Calculated properties

With PBE, we obtain for a sheet of Ge₂TeSe (+2% uniaxial strain along a shortest lattice vector) an a-axis length of 4.188 Å, a cell length b of 4.315 Å, an avg. NN distance rNN of 2.626 Å, a z_max − z_min of the atomic positions of 2.826 Å, a min. Se–1NN distance of 2.524 Å and a first-shell Se bond distance (max.) of 2.708 Å. Calculations on a sheet of Mo₂S₃Se with PBEsol yield an a-axis length of 3.172 Å, a cell length b of 5.488 Å, an avg. NN distance rNN of 2.409 Å and a z_max − z_min of the atomic positions of 3.272 Å. Calculations on intermetallic TmNiAl₄ (space group Cmcm, no. 63) with PBE yield an a-axis length of 4.040 Å, a cell length b of 15.24 Å and a lattice constant c of 6.627 Å. Calculations on ytterbium scandium antimonide (YbScSb₄) (space group Amm2, no. 38) with PBE yield an a-axis length of 4.648 Å, a cell length b of 4.162 Å, a lattice constant c of 15.83 Å, a crystallographic density Dx of 7.648 g cm⁻³ and an avg. NN distance rNN of 3.096 Å. With PBEsol, we obtain for In4C2TeSe (space group R3m) an a-axis length of 3.904 Å, a lattice constant c of 84.32 Å, a crystallographic density Dx of 6.175 g cm⁻³ and an avg. NN distance rNN of 2.333 Å. When Gd2CuO4 (I4/mmm) is measured, a = 3.89, c = 11.85 Å (tetragonal). Calculations on gadolinium copper oxide (Gd₂CuO₄) (space group I4/mmm, no. 139) with PBEsol yield an a-axis length of 3.858 Å, a lattice constant c of 11.78 Å, a crystallographic density Dx of 8.370 g cm⁻³ and an avg. NN distance rNN of 2.118 Å. Measurements on LuCo4Ge2 (P42/mnm) find a = 7.199, c = 3.735 Å (ZrFe4Si2 type). Calculations on LuCo4Ge2 (space group P42/mnm) with PBE yield an a-axis length of 7.195 Å and a lattice constant c of 3.686 Å. With PBEsol, we obtain for a sheet of VSnSe4 (-1% uniaxial strain along a shortest lattice vector) an a-axis length of 3.429 Å, a cell length b of 6.594 Å, an avg. NN distance rNN of 2.517 Å, a z_max − z_min of the atomic positions of 3.134 Å, a min. Se–1NN distance of 2.465 Å and a first-shell Se bond distance (max.) of 2.728 Å. Calculations on W3MoSe4Te4 (space group Pmm2) (-2% uniaxial strain along [001]) with PBE+D3(BJ) yield an a-axis length of 3.400 Å, a cell length b of 13.43 Å, a lattice constant c of 5.738 Å, a crystallographic density Dx of 9.345 g cm⁻³, an avg. NN distance rNN of 2.584 Å and a min. W–1NN distance of 2.519 Å. Calculations on Ti2NbCN2 (space group P-3m1) (-3% biaxial strain in the (0001) plane) with PBEsol yield an a-axis length of 2.935 Å, a lattice constant c of 7.699 Å, a crystallographic density Dx of 6.612 g cm⁻³, an avg. NN distance rNN of 2.112 Å, a min. C–1NN distance of 2.101 Å and a first-shell C bond distance (max.) of 2.101 Å. With r2SCAN, we obtain for lead silicide (Pb₃Si₅) (space group Pmm2, no. 25) (-1% biaxial strain in the (001) plane) an a-axis length of 4.017 Å, a cell length b of 4.202 Å, a lattice constant c of 12.62 Å, a crystallographic density Dx of 5.941 g cm⁻³, an avg. NN distance rNN of 2.493 Å and a min. Si–1NN distance of 2.382 Å. Experiment gives LuTaO4 (phase not stated) a density of 9.75 g/cm³. With PBEsol, we obtain for lutetium tantalum oxide (LuTaO₄) (space group P-4m2, no. 115) an a-axis length of 3.528 Å, a crystallographic density Dx of 10.72 g cm⁻³ and an avg. NN distance rNN of 2.067 Å. With PBE, we obtain for MnRhLi2 (space group Fm-3m) (at 3 GPa) an a-axis length of 5.880 Å, a crystallographic density Dx of 5.610 g cm⁻³, an avg. NN distance rNN of 2.546 Å and an average distance from the Li site to its 8 nearest neighbors of 2.546 Å. Calculations on indium gallium nitride (InGaN₂) (space group P-4m2, no. 115) with PBE yield an a-axis length of 3.378 Å, a lattice constant c of 4.841 Å, a crystallographic density Dx of 6.388 g cm⁻³ and an avg. NN distance rNN of 2.040 Å. In the lab, unstrained BAs (zincblende, F-43m) shows a density of 5.22 g/cm³ (300 K). With rev-vdW-DF2, we obtain for BAs (space group P6₃/mmc, no. 194) (+1.5% uniaxial strain along [11-20]) an a-axis length of 3.394 Å, a crystallographic density Dx of 3.807 g cm⁻³, an avg. NN distance rNN of 1.959 Å, a min. As–1NN distance of 1.959 Å, a first-shell As bond distance (max.) of 1.974 Å and a mean ε_trans of -0.227 %. With PBEsol, we obtain for a sheet of MoCl3 (remark: not the ground state) an a-axis length of 6.068 Å, a cell length b of 9.532 Å, an avg. NN distance rNN of 2.382 Å, a z_max − z_min of the atomic positions of 3.394 Å, a min. Mo–1NN distance of 2.354 Å and a first-shell Mo bond distance (max.) of 2.561 Å. As measured, NiY (Pnma) has a = 7.156, b = 4.124, c = 5.515 Å (diffraction, on the paper's own axes). With PBEsol, we obtain for FeB-type NiY (at 10 GPa) an a-axis length of 6.620 Å, a cell length b of 4.089 Å, a lattice constant c of 5.162 Å, a crystallographic density Dx of 7.015 g cm⁻³, an avg. NN distance rNN of 2.623 Å and a min. Y–1NN distance of 2.738 Å. Calculations on Ag4Bi (space group Ccce) with r2SCAN yield an a-axis length of 5.666 Å, a cell length b of 15.26 Å, a lattice constant c of 4.959 Å, a crystallographic density Dx of 9.923 g cm⁻³, an avg. NN distance rNN of 2.846 Å and a min. Ag–1NN distance of 2.816 Å. Experimentally, Mn3TeO6 (R-3) has a = 8.867, c = 10.673 Å (293 K, diffraction) and a density of 5.31 g/cm³ (Mg3TeO6 type, X-ray density). With PBE, we obtain for Mn₃TeO₆ (space group R-3, no. 148) (remark: not the ground state) an a-axis length of 8.939 Å, a lattice constant c of 10.85 Å, a crystallographic density Dx of 5.155 g cm⁻³, an avg. NN distance rNN of 2.011 Å, a min. O–1NN distance of 1.969 Å and a first-shell O bond distance (max.) of 2.257 Å. In the lab, TiB (Pnma) shows a = 6.14, b = 3.06, c = 4.57 Å (polycrystal, Debye-Scherrer X-ray powder diffraction, on the paper's own axes) and a density of 4.56 g/cm³ (orthorhombic, theoretical (X-ray) density). With PBEsol, we obtain for B27-TiB an a-axis length of 6.059 Å, a cell length b of 3.033 Å, a lattice constant c of 4.526 Å, a crystallographic density Dx of 4.686 g cm⁻³, an avg. NN distance rNN of 2.069 Å and a min. B–1NN distance of 1.804 Å. With PBE, we obtain for barium strontium hafnium oxide (BaSrHf₂O₆) (space group P4/mmm, no. 123) (at 3 GPa) an a-axis length of 4.145 Å, a lattice constant c of 8.289 Å, a crystallographic density Dx of 7.905 g cm⁻³ and an avg. NN distance rNN of 2.234 Å. With PBEsol, we obtain for Ti2SiGe (space group P-6m2) (-2.4% biaxial strain in the (0001) plane) an a-axis length of 3.393 Å, a lattice constant c of 6.659 Å, a crystallographic density Dx of 4.915 g cm⁻³, an avg. NN distance rNN of 2.558 Å, a min. Ti–1NN distance of 2.546 Å and a first-shell Ti bond distance (max.) of 2.596 Å. With PBE, we obtain for a sheet of molybdenum telluride (MoTe₂) (+1.5% uniaxial strain along a shortest lattice vector) an a-axis length of 3.540 Å, a cell length b of 6.333 Å, an avg. NN distance rNN of 2.761 Å, a z_max − z_min of the atomic positions of 4.150 Å, a min. Te–1NN distance of 2.721 Å and a first-shell Te bond distance (max.) of 2.842 Å. With PBEsol, we obtain for As₃Se₂S (space group P-3m1, no. 164) an a-axis length of 3.890 Å, a lattice constant c of 9.142 Å, a crystallographic density Dx of 5.750 g cm⁻³, an avg. NN distance rNN of 2.698 Å, a min. S–1NN distance of 2.652 Å and a first-shell S bond distance (max.) of 2.652 Å. With PBE, we obtain for potassium lanthanum hafnium oxide (KLaHf₂O₆) (space group Fm-3m, no. 225) an a-axis length of 8.256 Å, a crystallographic density Dx of 7.449 g cm⁻³ and an avg. NN distance rNN of 2.235 Å. With PBE, we obtain for ScNbO4 (space group P-4m2) (at 4 GPa) an a-axis length of 3.497 Å, a lattice constant c of 5.198 Å, a crystallographic density Dx of 5.273 g cm⁻³, an avg. NN distance rNN of 2.011 Å, a min. O–1NN distance of 1.973 Å and a first-shell O bond distance (max.) of 2.049 Å. When BiF5 (I4/m) is measured, a = 6.581, c = 4.229 Å (diffraction). With PBE+D3(BJ), we obtain for BiF5 (space group I4/m) (remark: doubtful) an a-axis length of 6.572 Å. With PBE, we obtain for TaVO5 (space group P21/m) an a-axis length of 3.970 Å, a cell length b of 3.746 Å, a lattice constant c of 12.49 Å, a crystallographic density Dx of 5.575 g cm⁻³, an avg. NN distance rNN of 1.802 Å and a lattice angle β of the conventional cell of 90.12 °. Calculations on intermetallic Cu₄Ag₂GaSn (space group Amm2, no. 38) with r2SCAN yield an a-axis length of 4.284 Å, a cell length b of 6.219 Å, a lattice constant c of 8.878 Å, a crystallographic density Dx of 9.245 g cm⁻³, an avg. NN distance rNN of 2.599 Å and a min. Ag–1NN distance of 2.593 Å. In the lab, TiNi (P21/m) shows a = 2.88, b = 4.115, c = 4.654 Å (B19' monoclinic martensite, 100 K, synchrotron powder XRD, on the paper's own axes) and a density of 6.45 g/cm³ (martensite, typical value for wire). With PBE, we obtain for B19′ TiNi an a-axis length of 2.927 Å, a cell length b of 4.018 Å, a lattice constant c of 4.922 Å, a crystallographic density Dx of 6.394 g cm⁻³, an avg. NN distance rNN of 2.544 Å and a lattice angle β of the conventional cell of 107.1 °. As measured, BaFCl (P4/nmm) has a = 4.416, c = 7.248 Å (diffraction) and a density of 4.51 g/cm³ (tetragonal, 291 K). Calculations on matlockite-type BaFCl (space group P4/nmm, no. 129) with r2SCAN yield an a-axis length of 4.400 Å, a crystallographic density Dx of 4.551 g cm⁻³, an avg. NN distance rNN of 2.839 Å, a min. Cl–1NN distance of 3.219 Å and a first-shell Cl bond distance (max.) of 3.355 Å. With PBE+D3(BJ), we obtain for TaScSb₂Cl₂ (space group P2/m, no. 10) (at 2 GPa) an a-axis length of 6.395 Å, a cell length b of 3.112 Å, a lattice constant c of 6.642 Å, a crystallographic density Dx of 6.810 g cm⁻³, an avg. NN distance rNN of 2.621 Å and a min. Cl–1NN distance of 2.506 Å.